Ti5Pd in P4/mmm, +1.6% uniaxial strain along [001]
functional: WC
calculated band gap: 0.00 eV

Ca6 Li1 N3 Na2 Te3 in C2/m
functional: HSE06
calculated band gap: 1.17 eV

BAl4AsSb4 in Imm2
functional: PBEsol
calculated band gap: 0.00 eV

Co2 Ni1 Ru1 in Cm, +1.5% shear strain between [100] and [010]
functional: PBEsol
calculated band gap: 0.00 eV

Ba3 O9 Ti2 Zr1 in P$\bar{3}$m1
functional: evGW0@r2SCAN
calculated band gap: 4.05 eV

Ba1 P1 Ru2 Sb1 in I4mm, on the lattice of BaRu2AsP
functional: r²SCAN
calculated band gap: 0.00 eV

CO$_{2}$-III in Cmce
functional: mTASK
calculated band gap: 9.78 eV

F6 Sr1 Zr1 in Fm$\bar{3}$m
functional: PBEsol
calculated band gap: 7.11 eV

Br4 Cl2 Cs1 Li1 Te1 in C2
functional: LDA
calculated band gap: 2.62 eV

O3 Sb2 in R$\bar{3}$c
functional: HSE06
calculated band gap: 3.10 eV
experimental value: O3 Sb2 (senarmontite, Fd-3m): band gap 4.2 eV

Au2 Nb1 in P6/mmm, -4.5% biaxial strain in the (11-20) plane
functional: PBEsol
calculated band gap: 0.00 eV

O1 Si1 Sr3 in Imma, -0.5% biaxial strain in the (100) plane
functional: HSE06
calculated band gap: 0.61 eV
experimental value: unstrained O1 Si1 Sr3 (Pnma): band gap 0.84 eV (powder, diffuse reflectance)

F7 Ga1 Rb1 Sc1 in Immm
functional: GW (G₀W₀@r2SCAN)
calculated band gap: 9.45 eV

C1 Cd1 N2 in R$\bar{3}$m, -0.8% biaxial strain in the (0001) plane
functional: r²SCAN
calculated band gap: 2.80 eV

C3 Si2 in Imm2, at 3 GPa
functional: r2SCAN-L
calculated band gap: 0.00 eV

ordered NaZn$_{0.5}$Cd$_{0.5}$As in P$\bar{4}$m2
functional: HSE06
calculated band gap: 0.68 eV

Ag1 H1 S1 in Aem2
functional: DSH
calculated band gap: 3.37 eV

Cu1 Ru3 Y2 in R$\bar{3}$m
functional: revTPSS
calculated band gap: 0.00 eV

S6 Sn1 Ti1 Zr1 in R3, +2% biaxial strain in the (0001) plane, other dimensions held
functional: HSE12s
calculated band gap: 1.19 eV

PbHg4Te5 in I-4m2
functional: PBEsol
remark: doubtful: the gap is so narrow that the bands may be crossed or inverted
calculated band gap: 0.07 eV

WO3 in Pbcn, -1% biaxial strain in the (001) plane
functional: HSE06
calculated band gap: 2.82 eV
experimental value: unstrained WO3 (monoclinic, P21/c): band gap 2.61 eV (powder, UV-vis diffuse reflectance)

Fe4 Hg1 Ta1 in F$\bar{4}$3m, on the lattice of TaFe4Zn
functional: LDA
calculated band gap: 0.00 eV

N1 Zr4 in Pm$\bar{3}$m
functional: OFR2
calculated band gap: 0.00 eV

ordered Sc$_{2}$SiTe$_{0.25}$Se$_{0.75}$ in R$\bar{3}$m
functional: r²SCAN
calculated band gap: 0.00 eV

In1 N6 Sc4 Y1 in P3m1
functional: WC
calculated band gap: 0.35 eV

Hf5Pb in Cmmm
functional: HSEsol
calculated band gap: 0.00 eV

Pt2 Sc1 Zn1 in P4/mmm
functional: HSE06
calculated band gap: 0.00 eV

As3 Cd2 Rb1 Zn2 in P$\bar{4}$m2
functional: HSE06
calculated band gap: 1.01 eV

Ge2 Ir6 Si1 in P$\bar{6}$2m, on the lattice of Ni6Ge2Si
functional: AM05
calculated band gap: 0.00 eV

Fe9Ge in C2/m, +1.6% uniaxial strain along [001]
functional: PBEsol+DMFT
calculated band gap: 0.00 eV

Mo1 Nb1 in C2/m
functional: HSE06
calculated band gap: 0.00 eV

Fe4 Ir1 in I4/m, +2.4% biaxial strain in the (100) plane, other dimensions held
functional: PBEsol+DMFT
calculated band gap: 0.00 eV